Simulation summary

DFT (r2SCAN) gives Mn3WO6 [R-3] a net magnetization after relaxing the spin orientations of 0.00 T and an EFM − E_min (minimum over collinear and non-collinear orders) of 34 meV per magnetic atom. r2SCAN+U gives NaMnCrF6 [P321] a volume per atom of 12.9 A^3/atom. Experimentally, it has a volume of 12.98 Å³/atom (diffraction).